Calculated properties

rVV10 predicts that Cr1 Mo3 O12 in Pm, no. 6 has a lattice parameter a of 3.991 Å, a unit cell dimension b of 3.649 Å, a length of lattice vector c of 13.92 Å, a mass per unit volume of 4.357 g/cm^3, a mean nearest-neighbor separation of 1.747 Å and a lattice angle β of the conventional cell of 90.02 degrees. GGA-PBE predicts that fluorite-type PtGa2 in Fm-3m, no. 225 has a mean nearest-neighbor separation of 2.602 Å, a lattice parameter a of 6.010 Å and an average nearest-neighbor distance at the 4-coordinate Ga site of 2.602 Å. In the lab, it shows a = 5.92 Å (fluorite, 298 K). rev-vdW-DF2 predicts that Ga2 N1 P1 in P-6m2, no. 187 has an atomic volume of 20 Å^3/atom. GGA-PBE gives Al1 Ga1 In2 N4 in Cm, no. 8 an atomic volume of 13 Å^3/atom. GGA-PBEsol predicts that Cd1 Hf1 O3 in C2/m, no. 12 has a formation energy per atom of -2.5 eV/atom. GGA-PBE gives As1 Sb3 in Cm, no. 8 (+0.5% biaxial strain in the (100) plane) (remark: doubtful) an average DOS within approximately ±0.2 eV of the Fermi level of 0.074 states/eV per atom. MACE-MPA-0 (machine-learned potential) gives ordered Sn0.5Ge0.5O2 in Immm, no. 71 a formation energy per atom of -1.8 eV/atom. r²SCAN gives a sheet of GeTe an electron affinity χ of 3.4 eV. GGA-PBEsol gives Mg1 N2 Si1 in P3m1, no. 156 (at 12 GPa) a static relative permittivity of 9. As measured, Mg1 N2 Si1 (Pna21) at ambient pressure has a static permittivity of 10 (powder). LDA predicts that Cd1 Se1 Te1 Zn1 in R3m, no. 160 (remark: without LO-TO splitting) has a top zone-centre optical mode of 218 cm^-1. PBE+U gives Ba2Sr2V2O9 in P63/m a total magnetic moment per atom of 0.0 Bohr magnetons per atom. GGA-PBEsol gives ZrCoGe2Si2 in C2 an average DOS within approximately ±0.2 eV of the Fermi level of 0.597 states/eV per atom. rev-vdW-DF2 gives B1 N1 in P-6m2, no. 187 (remark: without LO-TO splitting) a top zone-centre optical mode of 1345 cm^-1. Experiment gives B1 N1 (hexagonal, AA' stacking, P63/mmc) a highest zone-centre phonon of 1366 cm⁻¹ (Raman spectroscopy). PET-OMat-S (machine-learned potential) gives BaPtAs in P213 an atomic volume of 27 Å^3/atom. PET-OMat-S (machine-learned potential) predicts that Al1 Rh1 in P6_3/mmc, no. 194 has an atomic volume of 14 Å^3/atom. LAK gives D022 Ni3Ta a computed band-gap energy of 0.0 eV. LDA gives CsPbBrCl2 perovskite in P4/mmm, no. 123 (-3% biaxial strain in the (100) plane, other dimensions held) a directionally averaged hole effective mass (harmonic mean) of 0.093 m0, an E(ε) − E(0) of 17.75 meV/atom and a mean in-plane stress σ∥ (positive = tensile) of -2.849 GPa. SevenNet-l3i5 (machine-learned potential) gives Li2HCl in R-3m a formation energy per atom of -1.0 eV/atom. r²SCAN predicts that Ga1 In1 O3 in R3c, no. 161 has a computed band-gap energy of 2.0 eV. In the lab, Ga1 In1 O3 (β-Ga2O3 type, C2/m) shows a band gap of 3.3 eV (approximate). GGA-PBEsol predicts that Al2 F8 K1 Rb1 in Cmmm, no. 65 has an atomic volume of 13 Å^3/atom. GGA-PBE gives Pb1 Si9 in I-4, no. 82 a computed band-gap energy of 0.5 eV. GGA-PBE predicts that C2 Ta1 V1 in P2/m, no. 10 has an average nearest-neighbor distance at the 6-coordinate V site of 2.144 Å. GGA-PBE gives c-Na3SbS4 (at 2 GPa) a directionally averaged hole effective mass (harmonic mean) of 0.908 m0. PET-MAD-S 1.6 (machine-learned potential) gives B2 Mo1 in P6_3/mmc, no. 194 (+2.25% uniaxial strain along [1-100], other dimensions held) an E(ε) − E(0) of 7.093 meV/atom and a uniaxial tensile stress (negative in compression) of 10.83 GPa. PET-OMat-S (machine-learned potential) gives bcc Bi an E − E(Cmce) of 105.5 meV/atom. PET-OMAD-S (machine-learned potential) gives Hf1 N3 Ti1 V1 in P3m1, no. 156 an atomic volume of 10 Å^3/atom. MACE-MPA-0 (machine-learned potential) gives zinc-blende AgCl a total energy with respect to the NaCl-type structure of -24.10 meV/atom. GGA-PBEsol predicts that Co5 Re3 in Pmm2, no. 25 (+2.4% biaxial strain in the (010) plane, other dimensions held) has a total magnetic moment per atom of 0.6 Bohr magnetons per atom. optB88-vdW predicts that alpha-SnO in P4/nmm, no. 129 has an atomic volume of 19 Å^3/atom. When it is measured, the volume is 18.13 Å³/atom (296 K, diffraction). PET-MAD-S 1.6 (machine-learned potential) predicts that Au1 Na2 P1 in Cmcm, no. 63 (+0.5% uniaxial strain along [001]) (remark: without LO-TO splitting) has a top zone-centre optical mode of 344 cm^-1. PET-OMat-S (machine-learned potential) gives half-Heusler TiPtSn an atomic volume of 20 Å^3/atom. Measurements on it find a volume of 19.48 Å³/atom (diffraction). r²SCAN gives Ba4 In1 Nb1 O8 in C2/m, no. 12 (at 3 GPa) (remark: doubtful) an electron band mass of 2.33 m0.